{"formula": "TiMoSiGe", "sg": "P-6m2", "case": "4 + 4 superlattice", "xc": "DFT-LDA", "remark": "doubtful: it includes the strain energy of another functional's geometry", "formation energy per atom [eV per atom]": -0.4}
{"formula": "CoPtPdNi", "sg": "Pmmm", "xc": "DFT (PBEsol)", "calculated band gap E_g [eV]": 0.0}
{"formula": "FeCoB2", "sg": "Pmma", "case": "1 + 1 superlattice", "xc": "PET-OMat-S (machine-learned potential)", "B_0 [GPa]": 274}
{"formula": "PbBr2", "sg": "P42/mnm", "xc": "hybrid DFT (HSE06)", "calculated band gap E_g [eV]": 3.4, "lab value": "PbBr2 (Pnma): band gap 4.1 eV (8 K, two-photon excitation spectroscopy)"}
{"formula": "BiSbTe3", "case": "sheet, two layers, turned 180°, Te over a deeper Te", "xc": "r2SCAN+D3(BJ)", "remark": "doubtful", "IP [eV]": 4.8}
{"formula": "Co2NiPdGeSi3", "sg": "Pm", "case": "2 + 2 superlattice", "xc": "DFT (PBEsol)", "electronic density of states near the Fermi level (within about 0.4 eV) [states/eV per atom]": 0.335}
{"formula": "zinc-blende GaAs", "sg": "F-43m", "xc": "GW (G0W0 from PBE)", "calculated band gap E_g [eV]": 1.3, "lab value": "band gap 1.4 eV (cubic, 298 K)"}
{"formula": "cubic perovskite SrHfO3", "xc": "MACE-MPA-0 (machine-learned potential)", "formation energy per atom [eV per atom]": -3.5, "lab value": "SrHfO3 (monoclinic): formation enthalpy -1783.6 kJ/mol (298 K)"}
{"formula": "HfTe2", "case": "nanosheet, two layers, turned 180°, Te over Hf", "xc": "DFT (PBEsol)", "calculated band gap E_g [eV]": 0.0}
{"formula": "GaAlP2", "sg": "Pmc21", "xc": "PET-MAD-S 1.6+D3(BJ) (machine-learned potential)", "atomic volume [A^3/atom]": 20}
{"formula": "Ta2Mo2CN", "sg": "P2/m", "xc": "DFT (PBEsol)", "formation energy per atom [eV per atom]": -0.6}
{"formula": "Pd3CoSe2Te2", "sg": "P3m1", "xc": "DFT (PBE)", "electronic density of states near the Fermi level (within about 0.4 eV) [states/eV per atom]": 0.700}
{"formula": "GaSe", "case": "nanosheet, two layers, turned 180°, Se over Se", "xc": "HSE06@PBE", "calculated band gap E_g [eV]": 2.4}
{"formula": "Pb2Sn2S2TeSe", "sg": "Pmm2", "case": "2 + 2 superlattice", "xc": "DFT (PBE)", "density [g/cm³]": 6.371, "mean nearest-neighbour distance [angstrom]": 2.898, "a [angstrom]": 4.282, "lattice parameter b [angstrom]": 6.154, "length of lattice vector c [angstrom]": 18.25, "mean nearest-neighbour (NN) distance of tellurium for a coordination number of 6 [angstrom]": 3.179}
{"formula": "FeRuCo2Ni2", "sg": "Pc", "case": "2 + 2 superlattice", "xc": "MACE-MPA-0 (machine-learned potential)", "atomic volume [A^3/atom]": 12}
{"formula": "gamma-MoNi3", "xc": "DFT (PBE)", "electronic density of states near the Fermi level (within about 0.4 eV) [states/eV per atom]": 0.838}
{"formula": "Fe2CoPt3Ni2", "sg": "Pmm2", "xc": "DFT (PBE)", "electronic density of states near the Fermi level (within about 0.4 eV) [states/eV per atom]": 0.855, "spin polarization around the Fermi energy [%]": -45.43, "largest single-site spin moment (m_max) [μB]": 3.057}
{"formula": "In3AlAs2P2", "sg": "Cm", "case": "4 + 4 superlattice", "xc": "DFT (PBEsol)", "direction-averaged hole mass m_h (harmonic mean) [m₀]": 0.112}
{"formula": "WAs", "sg": "P63mc", "xc": "revPBE", "electronic density of states near the Fermi level (within about 0.4 eV) [states/eV per atom]": 0.954}
{"formula": "CrFeC2", "sg": "P-6m2", "xc": "PET-OMat-S (machine-learned potential)", "atomic volume [A^3/atom]": 9}
{"formula": "hexagonal InGaO3", "sg": "P63/mmc", "xc": "DFT (PBEsol)", "direction-averaged hole mass m_h (harmonic mean) [m₀]": 1.549}
{"formula": "W6ReMo", "sg": "Pmmm", "case": "2 + 2 superlattice", "xc": "DFT (PBE)", "remark": "doubtful: differences from other cells or methods may come from unequal k-meshes, smearings or other settings", "electronic density of states near the Fermi level (within about 0.4 eV) [states/eV per atom]": 0.635}
{"formula": "NbRu2Al", "sg": "P4/mmm", "xc": "SevenNet-0 (machine-learned potential)", "atomic volume [A^3/atom]": 15, "lab value": "NbRu2Al (Fm-3m): volume 14.43 Å³/atom (diffraction)"}
{"formula": "V6NiSi", "sg": "Pm-3", "case": "1 + 1 superlattice", "xc": "rSCAN", "largest single-site spin moment (m_max) [μB]": 0.358}
{"formula": "CsAgO", "sg": "Cmcm", "xc": "DFT (PBEsol)", "atomic volume [A^3/atom]": 29, "lab value": "CsAgO (I4/m): volume 27.01 Å³/atom (diffraction)"}
{"formula": "Ag2CuIn", "sg": "Pmm2", "xc": "MS2", "remark": "doubtful: it includes the strain energy of another functional's geometry", "formation energy per atom [eV per atom]": 0.0}
{"formula": "BiSbSeTe2", "case": "nanosheet, two layers, parallel, Te over Sb", "xc": "PBEsol+D3", "calculated E_g (direct) [eV]": 0.574}
{"formula": "WS2", "case": "sheet, two layers, parallel, S over a hollow", "xc": "hybrid DFT (HSE06)", "electron affinity χ [eV]": 4.0}
{"formula": "WSe2", "case": "sheet, two layers, parallel, Se over Se", "xc": "DFT (PBE)", "IP [eV]": 5.0}
{"formula": "CdZnO2", "sg": "P4/mmm", "xc": "DFT-LDA", "density [g/cm³]": 7.753, "mean nearest-neighbour distance [angstrom]": 2.235, "a [angstrom]": 3.171, "length of lattice vector c [angstrom]": 4.469, "mean nearest-neighbour (NN) distance of cadmium for a coordination number of 6 [angstrom]": 2.240}
{"formula": "HfSe2", "case": "nanosheet, two layers, parallel, Se over Hf", "xc": "PBE0@PBE", "calculated E_g (direct) [eV]": 3.065}
{"formula": "Al2B2N2AsP", "sg": "P3m1", "case": "1 + 1 superlattice", "xc": "MACE-MPA-0 (machine-learned potential)", "formation energy per atom [eV per atom]": -0.6}